Computed values

Within DFT-r2SCAN, V5W5Mo2 (space group C2/m) is found to have a V_zz(Mo) of 0.74 ×10²¹ V/m², a Mo-site field-gradient asymmetry parameter of 0.22, a magnitude of C_Q(Mo) of 0.392 MHz and a highest nuclear quadrupole resonance frequency of molybdenum of 0.116 MHz. Within r²SCAN+rVV10, C8H16N2O2 (space group P21/c) is found to have an n-type DOS effective mass of 8.5 m_0, an effective density of states for electrons at T = 300 K of 6.2e+20 per cm³, an energy distance from the lowest conduction band to the next of 0.00 eV, a hole mass of 7.2 m_0, a hole density-of-states effective mass of 13 m_0 and an effective DOS N_v (T = 300 K) of 1.2e+21 per cm³. LiTl2CuTe2 (space group Ibam) was studied in DFT-HSE06, where its calculated E_g equals 0.93 eV. Within DFT-r2SCAN, Sr7Sn3O2 (space group Cmmm) is found to have an ε_2^inter(0.5 eV) of 23, an ε_2^inter(0.75 eV) of 9.4, an ε_2^inter(1 eV) of 6.4, an ε_2^inter(1.25 eV) of 8.4, an ε_2^inter(1.5 eV) of 11 and an ε_2^inter(2 eV) of 9.7. SiOF2 (space group Pbcm) was studied in r²SCAN+rVV10, where its CBM effective mass equals 0.57 m_0. Heusler DyPd2Sn was studied in DFT-r2SCAN, where its average net Bader charge per Dy atom equals 1.62 e, its average net Bader charge per Pd atom equals -0.83 e and its average net Bader charge per Sn atom equals 0.04 e. Within DFT-r2SCAN, LaCu2Sn2 (space group P21/m) is found to have a bandwidth of hyperbolic dispersion of 0.00 eV and an average imaginary part of the interband relative permittivity (800–2500 nm) of 25. Ca3Pd7In2 (space group R-3m) was studied in DFT-r2SCAN, where its ⟨V_Bader⟩(Ca) equals 14.4 Å^3, its ⟨V_Bader⟩(Pd) equals 22.1 Å^3 and its ⟨V_Bader⟩(In) equals 18.7 Å^3. Ni9InAl2 (space group P4/mmm) was studied in DFT-r2SCAN, where its shear modulus μ equals 89.8 GPa, its elastic modulus equals 233 GPa, its Poisson's ratio (μ) equals 0.30, its crystallographic density D_x equals 8.37 g/cc, its K equals 191 GPa and its A^U equals 1.2. Within DFT-r2SCAN, Y2IrZn (space group Amm2) is found to have a bare plasma frequency ω_pl of 3.35 eV, an RMS Fermi velocity of 3.88 ×10⁵ m/s, a figure of merit ρ_0λ of 19.3 ×10⁻¹⁶ Ω m², a min. plasma freq. of 2.87 eV, a plasma frequency along the direction where it is highest of 3.63 eV and a ρ_0λ along the best axis of 15.7 ×10⁻¹⁶ Ω m². Within DFT-r2SCAN, Sr2SiO3Cl2 (space group I4/m) is found to have a first-neighbor distance r(Si–O) of 1.60 Å, a first-neighbor distance r(Sr–O) of 2.49 Å and a first-neighbor distance r(Sr–Cl) of 2.94 Å. Within DFT-r2SCAN, SnWO4 (space group Cmmm) is found to have a first-neighbor distance r(Sn–O) of 1.99 Å and a first-neighbor distance r(W–O) of 1.99 Å. CsBa2Cr2H11 (space group I4/mmm) was studied in DFT-r2SCAN, where its electron occupation of the 1s subshell per hydrogen atom equals 1.4 and its DOS-weighted average of E − E_VBM over occupied H 1s states equals -1.75 eV. Within DFT-HSE06, CeHO (space group R-3m) is found to have a calculated direct gap E_g^dir of 2.52 eV. La2CF (space group R-3m) was studied in DFT-r2SCAN, where its C_abs/V of a small sphere in water (400–700 nm) equals 14 μm²/μm³ and its C_abs/V of a small sphere in water (700–1350 nm) equals 20 μm²/μm³. Within r²SCAN+rVV10, Ba3Zr2Se7 (space group I4/mmm) is found to have an n-type DOS effective mass of 0.67 m_0, an effective density of states for electrons at T = 300 K of 1.4e+19 per cm³, an energy distance from the lowest conduction band to the next of 0.05 eV, a hole mass of 0.87 m_0, a hole density-of-states effective mass of 1.5 m_0 and an effective DOS N_v (T = 300 K) of 4.7e+19 per cm³. Within DFT-r2SCAN, NbFeP2 (space group Pnma) (remark: metallic, and in good metals electrons carry most of the heat) is found to have a ratio of bulk modulus to shear modulus of 1.49, a longitudinal elastic wave velocity (v_l) of 6.97 km s⁻¹, a sound velocity v_T (shear mode) of 4.15 km s⁻¹, a v_m of 4.59 km s⁻¹, a θ_Debye of 568 K and a κ_min of 1.5 W/m-K. Within r²SCAN+rVV10, CsRb2RuCl6 (space group R-3m) is found to have a magnetization M of 0.10 μB/atom. Within DFT-r2SCAN, YZrIrO6 (space group P-31c) is found to have an energy separation to the next valence band of the same spin of 0.29 eV. Tm2Ni2Sn (space group P4/mbm) was studied in DFT-r2SCAN, where its ε_2^inter(3 eV) equals 13 and its ε_2^inter(5 eV) equals 7.0. Within r²SCAN+rVV10, CuGa2Te4 (space group I-42m) is found to have a bulk modulus K of 39 GPa. Within DFT-r2SCAN, CaMgZn2Ga2 (space group P-3m1) is found to have an electron occupation of the 3d subshell per zinc atom of 10, a zinc 3d band centre (filled states only, Fermi level at zero) of -7.68 eV, an electron occupation of the 4s subshell per gallium atom of 1.6, a gallium 4s band centre (filled states only, Fermi level at zero) of -6.54 eV, an electron occupation of the 4p subshell per gallium atom of 3.5 and a gallium 4p band centre (filled states only, Fermi level at zero) of -2.49 eV. LiCeZr2N4 (space group Cmcm) was studied in DFT-r2SCAN, where its enthalpy of formation equals -1.71 eV per atom. Within DFT-r2SCAN, SrPdAsO6 (space group P312) is found to have a bandwidth of hyperbolic dispersion of 0.00 eV and an average imaginary part of the interband relative permittivity (800–2500 nm) of 4.8. The 99Ru Mössbauer spectrum of MgTaRuRh (space group F-43m) was studied in DFT-r2SCAN, where its chemical isomer shift of Ru relative to ruthenium metal equals -0.22 mm/s and its quadrupolar coupling constant at the Ru nucleus equals 0.00 mm/s. Within DFT-r2SCAN, La2Ru2Ga (space group C2/c) is found to have a La 5d projected DOS at the Fermi level (states/eV per La atom) of 0.31, a La 4f projected DOS at the Fermi level (states/eV per La atom) of 0.035, a Ru 4d projected DOS at the Fermi level (states/eV per Ru atom) of 0.39, a Ga 4s projected DOS at the Fermi level (states/eV per Ga atom) of 0.034 and a Ga 4p projected DOS at the Fermi level (states/eV per Ga atom) of 0.28. Within r²SCAN+rVV10, Cs5BaI8 (space group I-4) is found to have a saturation magnetic polarisation J_s of 0.017 T and a spin polarization of the density of states at the Fermi level of -100 %. Within DFT-r2SCAN, Cr5Fe3 (space group Cmmm) is found to have an enthalpy of formation of 0.17 eV per atom. Within DFT-r2SCAN, Li2OsO4 (space group P-1) is found to have an n-type DOS effective mass of 9.0 m_0, an effective density of states for electrons at T = 300 K of 6.8e+20 per cm³, an energy difference from the first conduction band to the next with the same spin of 0.08 eV, a hole mass of 11 m_0, a hole density-of-states effective mass of 12 m_0 and an effective DOS N_v (T = 300 K) of 1e+21 per cm³. SnMo6Te6 (space group C2/m) was studied in r²SCAN+rVV10, where its V_zz(Sn) equals -8.90 ×10²¹ V/m² and its Sn-site field-gradient asymmetry parameter equals 0.24. Within r²SCAN+rVV10, InPS4 (space group P21/c) is found to have an average volume per atom of 24.3 Å^3/atom. Measurements on InPS4 (I-4) find a volume of 23.87 Å³/atom (diffraction). CaLaCrWO6 (space group Pc) was studied in DFT-r2SCAN, where its average spin moment m_s per Cr site including the moments it induces equals 2.73 Bohr magnetons and its average spin moment m_s per W site including the moments it induces equals 1.72 Bohr magnetons.